TaMn3Zn4 [Cmmm], -0.75% (100) biaxial strain | PET-OMat-S (machine-learned potential) | volume: 14.2 Å³/atom
Be2MnV2O6 [Pnnm] | PBE+U | volume: 10.0 Å³/atom
Ga2AlP3 [P3m1], +1% (0001) biaxial strain | GGA-PBEsol | volume: 20.5 Å³/atom
TiSiC2 [R3m], [0001] axis strained uniaxially by +1.6% | GGA-PBE | volume: 12.0 Å³/atom
Ni2GeO4 [Fd-3m], +0.8% (001) biaxial strain | GGA-PBEsol | volume: 9.9 Å³/atom
V2O5 [I4/mmm] | GGA-PBE | volume: 15.6 Å³/atom [observed: V2O5 (Pmmn): volume 12.80 Å³/atom (292 K, diffraction)]
MgCdZn2Si2O8 [C2], -1.5% (010) biaxial strain | GGA-PBEsol | volume: 12.0 Å³/atom
CaGa2P2 [R-3m] | GGA-PBE | volume: 21.5 Å³/atom
TaMoN [P4/nmm] | GGA-PBE | volume: 12.5 Å³/atom [observed: volume 12.34 Å³/atom (diffraction)]
GeSi2N4 [Cc], +2% biaxial strain in the (001) plane | GGA-PBEsol | volume: 10.5 Å³/atom
ReSeTe [P-6m2] | rev-vdW-DF2 | volume: 22.8 Å³/atom
TiAl [P4/nmm] | r²SCAN | volume: 16.3 Å³/atom
cubic perovskite BaTiO3 | revPBE | volume: 13.2 Å³/atom [observed: volume 12.89 Å³/atom (diffraction)]
TiHf2TaSi4 [Pmmm] | GGA-PBEsol | volume: 15.9 Å³/atom
NbAg [Pm-3m] | GGA-PBE | volume: 18.1 Å³/atom
GeSi3 [R3m] | GGA-PBEsol | volume: 20.6 Å³/atom